First-principles data

DFT (PBEsol) gives HfVO4 (hafnium vanadium oxide) (R-3m, #166) an atomic volume of 10 Å3/atom. DFT (PBEsol) predicts that Cr3Ge (Pm-3n) has an electronic DOS in a window of about ±0.2 eV centered on the Fermi energy of 0.744 states/eV per atom. DFT (r2SCAN) gives BaBiNaO6Zr (P4/nmm, #129) (-0.5% uniaxial strain along [110]) a total energy per atom referenced to zero strain of 0.366 meV atom⁻¹ and a longitudinal stress in uniaxial tension (+) or compression (−) of -1.385 GPa. GLLB-SC gives PbHfS3 (Pnma) (-1.5% uniaxial strain along [010], other dimensions held) a computed energy band gap of 2.5 eV. DFT-LDA gives Mg2ZnO3 (P-3m1) (+3% biaxial strain in the (0001) plane, other dimensions held) a hole eff. mass (directional harmonic avg.) of 1.109 m0, a total energy per atom referenced to zero strain of 21.53 meV atom⁻¹ and an average in-plane normal stress (+ tensile, − compressive) of 11.89 GPa. DFT (PBE) predicts that CdZnS2 (cadmium zinc sulfide) (P-4m2, #115) (+1% biaxial strain in the (110) plane) has an atomic volume of 23 Å3/atom. DFT (PBE) gives AlB2-type titanium diboride a second-order elastic constant C33 of 453.9 GPa, a second-order elastic constant C44 of 258.4 GPa, a Poisson's ratio (Hill) of 0.120, a polycrystalline P-wave velocity of 11.53 km/s, an aggregate shear-wave velocity V_S of 7.579 km/s and a Debye temperature Θ_D from the average sound velocity of 1208 K. In experiments on it, the C33 is 440 GPa (single crystal), the C44 is 262.6 GPa (single crystal, 300 K), the Poisson's ratio is 0.11 (ceramic, hot pressed), the longitudinal speed of sound is 10850 m/s (ceramic, ultrasonic), the transverse speed of sound is 7.32 km/s (ceramic, density 4.48 g/cm3) and the Debye temperature is 1217 K (from elastic constants, resonant ultrasound spectroscopy). RPBE predicts that cubic tricesium antimonide (-1.2% uniaxial strain along [110]) (remark: doubtful) has a hole eff. mass (directional harmonic avg.) of 0.743 m0. revPBE gives AsBi2Ga3 (P3m1, #156) an electronic DOS in a window of about ±0.2 eV centered on the Fermi energy of 0.123 states/eV per atom. DFT (PBEsol) gives HfSnTe4 (hafnium tin telluride) (I-4, #82) (-1.2% biaxial strain in the (001) plane) (remark: doubtful: the gap is so narrow that the bands may be inverted) an average electron effective mass of 0.60 m0. DFT-LDA predicts that ZnSn3O4 (zinc tin oxide) (P4mm, #99) (remark: doubtful: it includes the strain energy of another functional's geometry) has a ΔH_f of -1.5 eV atom⁻¹. rev-vdW-DF2 predicts that iron trichloride (FeCl3) (P63/mcm, #193) has an electronic DOS in a window of about ±0.2 eV centered on the Fermi energy of 0.711 states/eV per atom, a spin polarisation of the electronic states near the Fermi level of -99.93 % and a max. atomic spin moment m_s of 0.949 μB. In experiments on FeCl3 (rhombohedral), the ordered moment is 4.3 μB (for Fe, neutron diffraction). DFT (r2SCAN) gives Hg6S2Se3Te (P3m1, #156) (-2% biaxial strain in the (0001) plane) a total energy per atom referenced to zero strain of 5.867 meV atom⁻¹ and an average in-plane normal stress (+ tensile, − compressive) of -1.614 GPa. PET-OMAD-S (machine-learned potential) gives CdHg2Te3 (cadmium mercury telluride) (C2, #5) (-0.75% uniaxial strain along [100]) an atomic volume of 30 Å3/atom. PBE+D3(BJ) predicts that InGa3Te4 (indium gallium telluride) (P3m1, #156) (+1.6% biaxial strain in the (0001) plane) has a total energy per atom referenced to zero strain of 3.350 meV atom⁻¹ and an average in-plane normal stress (+ tensile, − compressive) of 1.033 GPa. DFT (PBEsol) predicts that Ge2CO6 (C2) (+4.5% shear strain between [010] and [100]) has an average electron effective mass of 0.52 m0. DFT (PBEsol) gives ScBi2AlO6 (R-3) (remark: without LO-TO splitting) a top zone-centre optical mode of 688 1/cm. PBE0 predicts that GaAlN2 (gallium aluminum nitride) (P3m1, #156) (+3% uniaxial strain along [0001]) has a computed minimum direct band gap of 4.615 eV. PET-OMAD-S (machine-learned potential) predicts that Ti4NbN5 (titanium niobium nitride) (C2/m, #12) (+2% uniaxial strain along [100]) has an atomic volume of 10 Å3/atom. PBE+D3(BJ) predicts that InP (R-3m) has an isotropic shear modulus μ (Hill approximation) of 30.26 GPa, a Hill-averaged Young's modulus of 77.33 GPa, a second-order elastic constant C11 of 101.2 GPa, a second-order elastic constant C12 of 36.85 GPa and a second-order elastic constant C13 of 27.17 GPa. As measured, InP (F-43m) has a shear modulus of 34.3 GPa (isotropic average of measured elastic constants). As measured, InP (zincblende, F-43m) has a Young's modulus of 92 GPa (single crystal, 300 K, any direction within (111) plane, derived from measured elastic constants, ultrasound velocity). PET-OMAD-S (machine-learned potential) predicts that HfO8Si2Zr (C222, #21) (-0.5% uniaxial strain along [100]) has an atomic volume of 11 Å3/atom. GFN1-xTB (tight binding) predicts that wurtzite boron nitride (-2.4% uniaxial strain along [1-100]) has an average electron effective mass of 0.94 m0. PET-MAD-S 1.6 (machine-learned potential) gives ScIrSb (P-62m) a ΔH_f of -0.8 eV atom⁻¹. SevenNet-l3i5 (machine-learned potential) gives anduoite (ruthenium diarsenide) (+1.5% uniaxial strain along [010]) a total energy per atom referenced to zero strain of 1.856 meV atom⁻¹ and a longitudinal stress in uniaxial tension (+) or compression (−) of 2.356 GPa.